First-principles data

When YTaO4 (M' monoclinic, P2/c) is measured, the formation enthalpy is -2067 kJ/mol (powder, 298 K, oxide melt solution calorimetry with literature oxide enthalpies). When yttrium tantalate in P-4m2 is calculated with WC (remark: doubtful: it includes the strain energy of another functional's geometry), the E_f is -3.2 eV/atom.
We ran PBE+U on CsMnSnF7 in Cmcm and found that its E_f is -3.0 eV/atom.
When InI (Cmcm) is measured, the formation enthalpy is -116.3 kJ/mol (298 K). We ran DFT (PBEsol) on InI in Cmcm and found that its E_f is -0.6 eV/atom.
When ordered Ba0.5Ca0.5PdSi in Pmm2 is calculated with DFT (PBEsol), the E_f is -0.6 eV/atom.
In experiments on BiF3 (Pnma), the formation enthalpy is -899.6 kJ/mol (solution calorimetry). When orthorhombic bismuth trifluoride is calculated with DFT (PBE), the E_f is -2.4 eV/atom.
We ran DFT (PBEsol) on HfZr2WF12 in R-3m (remark: doubtful: it relaxed to a cell whose proportions differ from the given one's by over 8%) and found that its E_f is -3.0 eV/atom.
In experiments on AuSn4 (Aea2), the formation enthalpy is -39.5 kJ/mol (solution calorimetry). We ran r2SCAN meta-GGA on eta-AuSn4 in Ccce (remark: doubtful: it includes the strain energy of another functional's geometry) and found that its E_f is 0.0 eV/atom.
When Au4CuAl5 in P-6m2 is calculated with DFT-LDA, the E_f is -0.2 eV/atom.
When magnesium metastannate in R-3 (R-3 site ordering, fraction of unlike pairs = 38%) is calculated with r2SCAN meta-GGA (remark: doubtful: it includes the strain energy of another functional's geometry), the E_f is -2.3 eV/atom.
We ran optB86b-vdW on Ti2VCN2 in Imm2 (remark: doubtful: it includes the strain energy of another functional's geometry) and found that its E_f is -1.4 eV/atom.
We ran DFT (PBEsol) on Co2ZrSi6 in P-3m1 (remark: doubtful: it includes the strain energy of another functional's geometry) and found that its E_f is -0.5 eV/atom.
When HfTi2VSe8 in P2 is calculated with DFT (PBE), the E_f is -0.8 eV/atom.